r²SCAN+rVV10 predicts that ReTcBr$_8$ (Pc, No. 7) has a mean atomic volume of 28.3 Å3/atom.
In experiments on As (R-3m), the cohesive energy is 303 kJ/mol, or 3.14 eV per atom (atomisation enthalpy). In experiments on As (trigonal, R-3m), the density is 5.7 g/cm³ (298 K). r²SCAN+rVV10 gives As (P-3m1) a ρ of 4.95 g/cm^3, an energy relative to competing phases of 106 meV per atom, a cohesive energy of 2.96 eV/atom and a density of states at the Fermi energy of 0.41 per eV per atom.
DFT (r2SCAN) gives Y4Cu3Al5 (C2/m) a magnetic moment per atom of 0.00 μ_B/atom.
DFT (r2SCAN) predicts that ordered CdCr$_2$Se$_{0.5}$S$_{3.5}$ (R3m, No. 160) has a site magnetic moment (max.) of 2.83 μ_B, a volume magnetization μ$_{0M}$ of 0.50 T and a ferromagnetic stabilization energy relative to the lowest competing magnetic order of 14 meV per magnetic atom.
r²SCAN+rVV10 predicts that Zn$_2$GaPN$_4$ (I$\bar{4}$, No. 82) has a ρ of 5.67 g/cm^3 and a cohesive energy of 4.29 eV/atom.
In experiments on Co2MnSi (Fm-3m), the Curie-Weiss temperature is 1044 K and the spin-wave stiffness is 580 meV Å². PBE force theorem predicts that L21 Co$_2$MnSi (transition: Curie) has a θ$_{CW}$ (magnetic force theorem) of 1029 K, a magnon bandwidth from the magnetic force theorem of 673 meV and a spin-wave stiffness constant (magnetic force theorem) of 641 meV Å².
DFT (r2SCAN) predicts that PdF$_2$ (I4$_1$/amd, No. 141) has a bulk modulus B$_0$ of 61 GPa.
Experimentally, Li (Im-3m) has a volume of 21.61 Å³/atom (293 K, diffraction). DFT (r2SCAN) predicts that Li (Im$\bar{3}$m, No. 229) has a mean atomic volume of 21.0 Å3/atom.
r²SCAN+rVV10 predicts that Rb$_3$Mg$_2$HgBi$_3$ (Cmme, No. 67) has a bulk modulus B$_0$ of 22 GPa.
DFT (PBE) predicts that NSc3Tl (Pm-3m) has a ρ of 6.56 g/cm^3, a cohesive energy of 4.99 eV/atom and a density of states at the Fermi energy of 0.48 per eV per atom.
r²SCAN+rVV10 predicts that Ca$_2$Cu$_3$O$_2$Cl$_4$ (I4/mmm, No. 139) has a magnetic moment per atom of 0.00 μ_B/atom.
DFT (r2SCAN) predicts that Ba$_4$Fe$_3$O$_9$ (Cm, No. 8) has a site magnetic moment (max.) of 3.72 μ_B, a volume magnetization μ$_{0M}$ of 0.19 T and a ferromagnetic stabilization energy relative to the lowest competing magnetic order of -49 meV per magnetic atom.
r²SCAN+rVV10 predicts that SrPb$_3$ (Pm$\bar{3}$m, No. 221) has a magnetic moment per atom of 0.00 μ_B/atom.
DFT (r2SCAN) gives FeCrO$_4$ (Cmcm, No. 63) a magnetic moment per atom of 0.67 μ_B/atom.
r²SCANh gives LiOsO$_2$F$_2$ (I4$_1$md, No. 109) a computed energy gap of 1.29 eV.
hybrid DFT (HSE06) predicts that AlHTe (Pmn21) has a static ε$_r$ of 7.0.
r²SCAN+rVV10 predicts that Tl$_2$SnF$_6$ (Fm$\bar{3}$m, No. 225) has an elastic shear modulus of 7 GPa and a modulus of elasticity of 19 GPa.
DFT (PBE) predicts that BaNdCo$_2$O$_6$ (P4/mmm, No. 123) has a bulk modulus B$_0$ of 162 GPa.
DFT (r2SCAN) gives Si$_2$As$_2$Te (Cc, No. 9) a magnetic moment per atom of 0.00 μ_B/atom.
hybrid DFT (HSE06) gives BiBrCl2 (P21/c) a computed minimum direct energy gap of 3.78 eV.
r²SCAN+rVV10 gives TlSbS$_2$ (P$\bar{1}$, No. 2) a magnetic moment per atom of 0.00 μ_B/atom.
r²SCAN+rVV10 gives Rb2Ni3S4 (Fmmm) a ΔE$_f$ of -0.88 eV/atom.
r²SCAN+rVV10 gives AuGaO$_2$ (I4$_1$/a, No. 88) an elastic shear modulus of 25 GPa and a modulus of elasticity of 67 GPa.
r²SCAN+rVV10 gives Ba5Gd2Te4Se4 (Cmmm) a ρ of 5.38 g/cm^3, an energy relative to competing phases of 134 meV per atom and a cohesive energy of 4.76 eV/atom.